Computed values

Cs3NaTiO4 (space group Pnma) by r2SCAN meta-GGA -> average volume per atom 23 Å³ per atom
RbCaSb (space group P4/nmm) by r2SCAN+rVV10 -> mean refractive index change per unit pressure 2.22 10⁻³ per GPa, highest photoelastic stress coefficient 26.27 per TPa, max. AOFM for longitudinal acoustic waves 8.20 10⁻¹⁵ s³/kg, maximum Brillouin figure of merit n⁷p²/(ρv) 96.6 10⁻⁹ m² s/kg
Sr2CaC3S (space group P21), no spin by r2SCAN meta-GGA -> density 3.41 g/cc
zircon-type LuVO4 by DD-r2SCANH with spin-orbit coupling -> calculated band gap 5.5 eV [measured: band gap 3.76 eV (optical absorption)]
Rb2ZrPdAs2 (space group P-4m2) by r2SCAN+rVV10 -> E_f -0.8 eV/atom
Li6AgAlSn (space group P3m1), no spin by r2SCAN meta-GGA -> average volume per atom 17 Å³ per atom
alpha-Cs3Sb2Cl9 (space group P-3m1) by r2SCAN+rVV10 -> density 3.55 g/cc, energy relative to competing phases -17 meV per atom, cohesive energy E_c 3.13 eV/atom
CaCl2 (space group I4/m) by HSE06 hybrid DFT -> E_f -2.6 eV/atom [measured: CaCl2 (Pnnm): formation enthalpy -795 kJ/mol (298.15 K)]
H20Si17O7F14 (space group P1) by r2SCAN+rVV10 -> density 1.73 g/cc, energy relative to competing phases 28 meV per atom, cohesive energy E_c 4.33 eV/atom
Mg3AsP (space group R-3) by HSE06 hybrid DFT -> calculated direct band gap 1.69 eV
BaCdSbH (space group P-3m1) by r2SCAN meta-GGA -> E_f -0.8 eV/atom
ordered Cs0.5K0.5F (space group Fm-3m) by r2SCAN+rVV10 -> net spin moment 0.0 μB/atom